DFT results

Crystal & Space group & Functional & Result & experiment \\
\hline
cubic ZrOS & - & PET-OMAD-S (machine-learned potential) & volume 15.2 Å³/atom & volume 15.40 Å³/atom (diffraction) \\
Zr3ScRu4 & Im-3m & PET-OMAD-S (machine-learned potential) & shear modulus (Hill average) 79.93 GPa; Young's modulus (Hill average) 208.0 GPa; highest zone-centre vibration of the computed cell 262.6 cm⁻¹; energy of mixing from ZrRu and ScRu in the Pm-3m structure -50.26 meV/atom; Poisson's ratio (Hill average) 0.301; longitudinal speed of sound in a polycrystal 5.566 km/s & - \\